{"formula": "Ca3PBrI2", "sg": "Pm", "xc": "DFT (LDA)", "conduction-band effective mass [mₑ]": 0.36}
{"formula": "GaZn2PdBa", "sg": "Imm2", "case": "2 GPa", "xc": "DFT (r2SCAN)", "remark": "without LO-TO splitting", "highest optical phonon frequency at Γ [1/cm]": 199}
{"formula": "2H-VSe2", "xc": "rVV10", "mean atomic volume [A^3/atom]": 21.1}
{"formula": "ZnAgYLa", "sg": "F-43m", "xc": "hybrid DFT (HSE06)", "frequency of the lowest Γ-point optical mode (negative values denote imaginary frequencies) [1/cm]": 73.16}
{"formula": "PdAuCuSn2", "sg": "P3m1", "xc": "MS1", "electronic density of states near the Fermi level (within about 0.2 eV) [states/eV per atom]": 0.271}
{"formula": "MnSiO3", "sg": "Pmma", "xc": "r²SCAN+rVV10", "remark": "not the ground state", "frequency of the lowest Γ-point optical mode (negative values denote imaginary frequencies) [1/cm]": -68.81}
{"formula": "L12 Rh3Ti", "case": "+1.5% uniaxial deformation along [001]", "xc": "DFT (PBEsol)", "theoretical Eg [eV]": 0.00, "lab value": "unstrained Rh3Ti (Pm-3m): band gap = 0 eV (a metal, no gap)"}
{"formula": "Ru3Ir", "sg": "P-6m2", "xc": "DFT (PBEsol)", "room-temperature resistivity [micro-ohm cm]": 7.4}
{"formula": "Ga3C", "sg": "R-3m", "xc": "PET-OMat-S (machine-learned potential)", "E_form [eV/atom]": 0.45}
{"formula": "ordered LiGa0.5Al0.5SeS", "sg": "C2", "xc": "hybrid DFT (HSE06)", "frequency of the lowest Γ-point optical mode (negative values denote imaginary frequencies) [1/cm]": 98.41}
{"formula": "PbCdMgSiPAs3", "sg": "P1", "xc": "DFT (r2SCAN)", "E_form [eV/atom]": -0.24}
{"formula": "ordered YOBr0.5I0.5", "sg": "P4mm", "case": "shear strain of +6.75% between the [110] and [001] directions", "xc": "N12-SX", "theoretical minimum vertical band gap [eV]": 4.867}
{"formula": "ZrBaO3", "sg": "I4/mcm", "xc": "DFT (r2SCAN)", "extraordinary minus ordinary refractive index": 0.000}
{"formula": "GaSc5N6", "sg": "P2/m", "xc": "DFT (r2SCAN)", "conduction-band effective mass [mₑ]": 0.28}
{"formula": "SnBr4", "sg": "I-42m", "xc": "rev-vdW-DF2", "mean atomic volume [A^3/atom]": 35.9, "lab value": "SnBr4 (P21/c): volume = 38.96 Å³/atom (diffraction)"}
{"formula": "ilmenite-type MgSnO3", "sg": "R-3", "xc": "DD-r²SCANH", "theoretical Eg [eV]": 5.93, "lab value": "MgSnO3 (phase not stated): optical gap = 3.38 eV (film, direct allowed, spray-deposited from 1:1 Mg:Sn solution, annealed at 500 C, Tauc plot)"}
{"formula": "PtCuRu2O8", "sg": "Immm", "case": "-1% (100) biaxial strain", "xc": "PET-OMat-S (machine-learned potential)", "remark": "without LO-TO splitting", "highest optical phonon frequency at Γ [1/cm]": 721}
{"formula": "Y2BiO2", "sg": "I4/mmm", "case": "+1.2% biaxial strain in the (100) plane", "xc": "SevenNet-l3i5 (machine-learned potential)", "remark": "without LO-TO splitting", "highest optical phonon frequency at Γ [1/cm]": 491}
{"formula": "ordered AgI0.5Cl0.5", "sg": "P4/mmm", "xc": "GFN1-xTB (tight binding)", "theoretical Eg [eV]": 1.17}
{"formula": "W3Ta2HfC6", "sg": "P4mm", "xc": "SCAN", "electronic density of states near the Fermi level (within about 0.4 eV) [states/eV per atom]": 0.380}
{"formula": "L12 Zn3Ti", "sg": "Pm-3m", "xc": "PET-OMAD-S (machine-learned potential)", "compression modulus [GPa]": 92}
{"formula": "CoNiSi2", "sg": "Pmn21", "xc": "DFT (r2SCAN)", "E_form [eV/atom]": -0.46}
{"formula": "Co3Cr", "sg": "Pm-3m", "case": "in the CrPd3 lattice", "xc": "hybrid DFT (HSE06)", "electronic density of states near the Fermi level (within about 0.4 eV) [states/eV per atom]": 0.384, "near-EF spin polarization [%]": -40.83, "largest on-site spin moment [μ_B]": 4.098}
{"formula": "Ca5SrP3At3", "sg": "Cm", "case": "1.5 GPa", "xc": "DFT (r2SCAN)", "mean atomic volume [A^3/atom]": 30.5}
{"formula": "TaTiC2", "sg": "P4mm", "xc": "DFT (PBEsol)", "E_form [eV/atom]": -0.86}
{"formula": "NbO2", "sg": "R3m", "xc": "optPBE-vdW", "mean atomic volume [A^3/atom]": 12.8, "lab value": "NbO2 (I41/a): volume = 11.68 Å³/atom (diffraction)"}
{"formula": "AgCaSCl", "sg": "R3m", "xc": "rVV10", "remark": "doubtful", "reciprocal of the direction-averaged inverse hole effective mass [mₑ]": 0.974}
{"formula": "Ga3AgCa", "sg": "I-4m2", "xc": "DFT (PBEsol)", "ρ0λ within the basal plane [10⁻¹⁶ Ω m²]": 14.05, "bulk resistivity × MFP, c direction [10⁻¹⁶ Ω m²]": 11.48, "Voigt-Reuss-Hill Poisson ratio ν_VRH": 0.318, "longitudinal wave speed cL in a polycrystal [km s⁻¹]": 4.114, "polycrystalline transverse sound velocity [km s⁻¹]": 2.124, "Debye temperature ΘD from the average sound velocity [K]": 263.3}
{"formula": "HfRuRhGa", "sg": "F-43m", "xc": "TPSS", "E_form [eV/atom]": -0.86}
{"formula": "Zr3S2Se4", "sg": "P-3m1", "case": "+1% (0001) biaxial strain", "xc": "rVV10", "strain-induced change in total energy [meV per atom]": 1.972, "direction-averaged in-plane stress σip (positive for tension) [GPa]": 1.288}
{"formula": "SnTe2", "sg": "R-3m", "case": "in the ZrTe2 lattice", "xc": "rVV10", "electronic density of states near the Fermi level (within about 0.2 eV) [states/eV per atom]": 0.804}
{"formula": "SnIn2S5", "sg": "P1", "xc": "B1WC", "theoretical Eg [eV]": 2.38}